First-principles data

Crystal	Symmetry	Functional	Result	expt.
K<sub>5</sub>Ni<sub>2</sub>F<sub>12</sub>	R-3m	r²SCAN+U	enthalpy of formation -2.51 eV atom⁻¹	-
Fe<sub>12</sub>As<sub>5</sub>	R32	DFT-PBE	volume 12.5 A^3/atom	Fe12As5 (R3): volume 12.74 Å³/atom (diffraction)